Calculated properties

Task: estimate the SCAN result for monoclinic HfCl4 (P2/c, monoclinic) (+2% (001) biaxial strain, out-of-plane dimension fixed) (remark: doubtful).
Answer: orientationally averaged effective hole mass (harmonic average) 1.920 m0

Q: What does r²SCAN give for V3GeN (Cmcm) (+3.6% biaxial strain in the (001) plane)?
A: The unit-cell parameter a is 3.138 angstrom, the lattice constant b is 10.39 angstrom, the c is 7.513 angstrom, the mass density is 6.492 g/cc, the mean nearest-neighbour distance is 2.109 angstrom and the shortest V–neighbor distance in the first coordination shell is 1.930 angstrom.

Task: estimate the r²SCAN result for monoclinic SrY2Te4 (P2/m, monoclinic).
Answer: calculated band-gap energy 1.07 eV

Q: What does r²SCAN give for CdHfF6 (P4/mmm) (-0.75% biaxial strain in the (001) plane)?
A: The unit-cell parameter a is 4.158 angstrom, the c is 8.897 angstrom, the mass density is 4.371 g/cc, the mean nearest-neighbour distance is 2.013 angstrom, the shortest F–neighbor distance in the first coordination shell is 1.904 angstrom and the longest F–neighbour distance in the first coordination sphere is 2.079 angstrom.

Task: estimate the GGA-PBEsol result for tetragonal Ta2Ag9Ni (I4/mmm, tetragonal) (ordered I4/mmm structure with 67% unlike-atom pairs).
Answer: formation energy per atom 0.48 eV atom⁻¹

Task: estimate the r²SCAN result for LuN2 (Fm-3m) (remark: doubtful: the cell is unstable against strain in DFT).
Answer: elastic constant C11 -60.24 GPa, elastic constant C12 257.1 GPa and elastic constant C44 44.17 GPa

Task: estimate the EAM (force field) result for hexagonal PdPtFe6 (P-6m2, hexagonal).
Answer: lowest zone-centre optic mode frequency (negative when imaginary) 75.09 cm-1

Task: estimate the PET-OMat-S (machine-learned potential) result for AuSn2Sb3 (Cm) (Cm order).
Answer: compression modulus 40 GPa

Q: What does r²SCAN give for orthorhombic ordered Zn0.6Hg0.4S0.8Te0.2 (Imm2, orthorhombic)?
A: The calculated min. direct gap is 0.368 eV.

Q: What does DD-RSH-CAM give for orthorhombic ordered Mg0.5Zn0.5Te (Pmn21, orthorhombic) (ε_[100] = +1%, uniaxial)?
A: The calculated min. direct gap is 2.840 eV.

Q: What does rev-vdW-DF2 give for As2SO2 (C2) (+4.5% biaxial strain in the (001) plane, other dimensions held)?
A: The calculated min. direct gap is 2.767 eV.

Task: estimate the optB88-vdW result for rhombohedral PbCd4S3Se2 (R3m, rhombohedral).
Answer: calculated min. direct gap 0.787 eV

Q: What does r²SCAN+D3(BJ) give for monoclinic C6H14O5 (C2, monoclinic) (at 3 GPa)?
A: The volume is 6.7 Å3/atom.
In the lab, C6H14O5 (C2) at ambient pressure shows a volume of 7.92 Å³/atom (296 K, diffraction).

Task: estimate the r²SCAN result for monoclinic LaAg2Zn (C2/c, monoclinic).
Answer: density of states within about 0.2 eV of the Fermi energy 0.467 states/eV per atom

Task: estimate the MACE-MPA-0 (machine-learned potential) result for ScCuTe2 (R-3m) (remark: without LO-TO splitting).
Answer: ω_max(Γ) 202 cm-1

Task: estimate the PBEsol+SOC result for cubic Fe3Cd (Pm-3n, cubic).
Answer: magnetic moment 1.87 Bohr magnetons per atom

Q: What does PET-MAD-S 1.6 (machine-learned potential) give for cubic Y3Si (Pm-3m, cubic)?
A: The volume is 25.0 Å3/atom.

Task: estimate the r²SCAN result for cubic Ba4Pt (Pm-3m, cubic).
Answer: unit-cell parameter a 6.375 angstrom, mass density 4.770 g/cc, mean nearest-neighbour distance 3.452 angstrom, shortest Pt–neighbor distance in the first coordination shell 3.188 angstrom and longest Pt–neighbour distance in the first coordination sphere 3.188 angstrom

Task: estimate the vdW-DF3-opt2 result for tetragonal AgCu2I4 (P-42m, tetragonal) (remark: doubtful: it includes the strain energy of another functional's geometry).
Answer: formation energy per atom -0.41 eV atom⁻¹

Task: estimate the HSE06+D3(BJ) result for triclinic C8H20Cu2I2N4S4 (P-1, triclinic) (at 2 GPa).
Answer: calculated band-gap energy 3.14 eV

Task: estimate the GGA-PBEsol result for tetragonal Ti2NbCu12 (I4/m, tetragonal).
Answer: volume 12.3 Å3/atom

Task: estimate the r²SCAN result for monoclinic Cu2ZnSiSSe3 (Cm, monoclinic) (ordered Cm structure with 50% unlike-atom pairs).
Answer: volume 20.3 Å3/atom

Q: What does r²SCAN give for monoclinic Co3Pt2Cu (C2/m, monoclinic) ((001) plane strained biaxially by -2.25%)?
A: The longest Pt–neighbour distance in the first coordination sphere is 2.839 angstrom and the strain perpendicular to the (001) plane is 2.610 %.

Task: estimate the LDA result for trigonal AgLi2IrH6 (P-3m1, trigonal) ((0001) plane strained biaxially by -1%).
Answer: calculated min. direct gap 2.441 eV